Simulation summary

Calculations on ordered Sn0.1Ge0.9 (Cm) with PET-OMAD-S (machine-learned potential) yield a volume of 23.9 Å^3/atom.

Calculations on BN (P-6m2) ((0001)-plane biaxial strain: +1%) with GW (G0W0 from PBEsol) yield a calculated lowest direct bandgap of 6.016 eV. In the lab, BN (hexagonal (layered), P63/mmc) shows a smallest direct gap of 6.42 eV (film, 300 K, photocurrent excitation spectroscopy).

Calculations on t-ZrO2 (uniaxial strain ε = +3% along [110]) with DFT-PBEsol yield a strain energy per atom of 12.48 meV atom⁻¹ and a longitudinal stress in uniaxial tension (+) or compression (−) of 12.28 GPa.

Calculations on Ti2RhCu (P4/mmm) with MACE-MPA-0 (machine-learned potential) yield a bulk modulus B0 of 144 GPa.

Calculations on Sr4Bi3 (I-43d) (+1.2% uniaxial strain along [111]) with DFT-PBEsol yield a unit-cell parameter a of 10.05 Å, a ρ_calc of 6.389 g/cm^3, a mean nearest-neighbour distance of 3.366 Å, a shortest bond length from Sr to its first coordination sphere of 3.365 Å, a longest center-to-vertex distance in the Sr coordination polyhedron of 3.851 Å and a mean transverse strain ε_trans of -0.406 %. As measured, unstrained Sr4Bi3 (I-43d) has a = 10.101 Å (single crystal, single-crystal X-ray diffraction).

Calculations on Cs4HFBr2 (Cmmm) with DFT-PBE yield an electron effective mass of 0.76 m₀.

With DFT-PBEsol, we obtain for Ga6AlAs6Sb (Cm) ((001)-plane biaxial strain: -0.8%) a harmonic average of the effective mass of holes over crystal directions of 0.071 m₀, a strain energy per atom of 1.242 meV atom⁻¹ and an average of the two in-plane principal stresses (tension taken as positive) of -1.021 GPa.

Calculations on ordered Mg0.5Zn0.5O (P3m1) with DFT-PBE yield a volume of 12.4 Å^3/atom.

Calculations on GeSi4C5 (I-4m2) (+1.2% uniaxial strain along [110]) with GFN1-xTB (tight binding) (remark: doubtful) yield a harmonic average of the effective mass of holes over crystal directions of 0.690 m₀.

Calculations on Li2SrTaNbO7 (P4/nmm) with MACE-MPA-0 (machine-learned potential) yield a volume of 12.4 Å^3/atom.

Calculations on Sn5SiGe6 (P31m) (+2% equibiaxial strain in (0001), other strain components zero) with PW91 yield a strain energy per atom of 8.246 meV atom⁻¹ and an average of the two in-plane principal stresses (tension taken as positive) of 2.264 GPa.

Calculations on Ruddlesden-Popper Ba2SnO4 (I4/mmm) with DFT (LDA) yield a calculated energy band gap of 2.39 eV.

With PBE+D3(BJ), we obtain for ordered SnS1.5Se0.5 (Cm) (Cm atomic arrangement with 33% mixed pairs) an energy per atom referenced to the Cm-ordered phase with 38% unlike pairs of -0.731 meV atom⁻¹.

With PW91, we obtain for Ta3SnTe6 (P63/mcm) (remark: doubtful) a DOS near EF (about ±0.4 eV) of 0.379 states/eV per atom.

Calculations on PtGe3Se3Te (P4/mmm) with DFT-PBEsol (remark: doubtful) yield a DOS near EF (about ±0.2 eV) of 0.250 states/eV per atom.

With DFT-PBEsol, we obtain for FePt2Ni (P4/mmm) a net magnetization of 1.21 μB/atom.